Computed values

compound & symmetry & case & experimental value & theory & remark & bulk modulus [GPa] \\
\hline
FePd$_{6}$Ag & P4/mmm & - & - & PET-OMat-S (machine-learned potential) & - & 145 \\
Pb$_{3}$SnSe$_{4}$ & Cmmm & - & - & r2SCAN & - & 52 \\
Ir2Pd2Si3Ge & Pm & - & - & PET-OMat-S (machine-learned potential) & - & 175 \\
YSc$_{2}$InN$_{4}$ & P2/m & - & - & PBEsol & - & 190 \\
Li6PAs & P4/mmm & - & - & PET-OMAD-S (machine-learned potential) & - & 36 \\
LaTe & Fm$\bar{3}$m & in the YTe lattice & unstrained LaTe (Fm-3m): bulk modulus = 60.6 GPa & PET-MAD-S 1.6 (machine-learned potential) & - & 101 \\
In3PAs2 & I-4m2 & - & - & PBE & - & 53 \\
InScAl$_{2}$O$_{6}$ & P2$_{1}$/c & - & - & MACE-MPA-0 (machine-learned potential) & - & 127 \\
ScSbO$_{4}$ & I$\bar{4}$ & - & - & r2SCAN & - & 8 \\
wurtzite ZnO & P6$_{3}$mc & - & bulk modulus = 143 GPa (wurtzite) & PBEsol & - & 146 \\
CdZnGe$_{2}$O$_{6}$ & R3 & - & - & MACE-MPA-0 (machine-learned potential) & - & 97 \\
YScN$_{2}$ & P4/mmm & - & - & LDA & - & 198 \\
InNbS$_{4}$ & I$\bar{4}$ & - & - & MACE-MPA-0 (machine-learned potential) & - & 15 \\
Ag & Fm-3m & - & bulk modulus = 100.7 GPa (fcc) & PBE & - & 91 \\
Nb$_{4}$CN$_{3}$ & Pm$\bar{3}$m & - & - & r2SCAN & - & 322 \\
Fe6Co5Pt & Pmmm & - & - & SevenNet-l3i5 (machine-learned potential) & doubtful: it relaxed to a cell whose proportions differ from the given one's by over 8% & 133 \\
LaTiSi & I4$_{1}$md & - & - & MACE-MPA-0 (machine-learned potential) & - & 72 \\
InAuSb2 & P3m1 & - & - & PET-MAD-S 1.6 (machine-learned potential) & - & 51 \\
AlBP$_{2}$ & P$\bar{4}$m2 & - & - & PBE & - & 110 \\
GaAl$_{5}$P$_{3}$As$_{3}$ & P3m1 & - & - & PBEsol & - & 79 \\
GeSi7C8 & P3m1 & - & - & SevenNet-l3i5 (machine-learned potential) & - & 209 \\
Ba2HfTiO6 & Fm-3m & - & - & SevenNet-l3i5 (machine-learned potential) & - & 160 \\
HfMoN2 & P-6m2 & - & - & PBEsol & - & 259 \\
B1 HfC & - & - & bulk modulus = 242 GPa (B1 NaCl, 298 K) & optB88-vdW & - & 244 \\